Simulation summary

1. h-BN (space group P6_3/mmc), [11-20] axis strained by +3%, remaining dimensions unchanged: HSE06@PBE computed smallest direct gap 4.661 eV; vs measured: BN (hexagonal layered, P63/mmc): smallest direct gap = 6.36 eV (film, 300 K, photocurrent excitation spectroscopy)
2. GaScCl6 (space group R3): GW (G0W0 from PBE) computed smallest direct gap 5.850 eV
3. La2SSe2 (space group P-6m2), under biaxial strain of -1% in the (10-10) plane: HSE06@PBE computed smallest direct gap 2.615 eV
4. stannite Cu2ZnSnSe4: HSEsol computed smallest direct gap 0.406 eV; vs measured: Cu2ZnSnSe4 (tetragonal (kesterite or stannite), I-4): band gap = 0.93 eV (300 K, spectroscopic ellipsometry)
5. Sr2TiSnO6 (space group Amm2): HSEsol computed smallest direct gap 4.490 eV
6. MgCdZnO3 (space group P-3m1): HSE06 computed smallest direct gap 2.587 eV
7. Na3Cl2F (space group I4/mmm): PBEsol computed smallest direct gap 4.873 eV
8. SnHgS2 (space group R3m), on the lattice of PbHgS2: LDA computed smallest direct gap 0.624 eV
9. ordered Sc0.6In0.4N (space group I4/mmm), under biaxial strain of +2% in the (001) plane: RPBE computed smallest direct gap 0.642 eV
10. SiO2 (space group Ibam), under an applied pressure of 8 GPa: HSE06@PBE computed smallest direct gap 7.288 eV; vs measured: SiO2 (P42/mnm) at ambient pressure: optical gap = 8.75 eV (single crystal, 290 K, optical absorption threshold)
11. Al2PAs (space group Pmn21): rev-vdW-DF2 computed smallest direct gap 1.488 eV
12. ordered In0.25Ga0.75N (space group Pmn2_1): PBEsol computed smallest direct gap 1.003 eV; vs measured: In0.25Ga0.75N (alloy, wurtzite, P63mc): band gap = 2.71 eV (film, spectroscopic ellipsometry)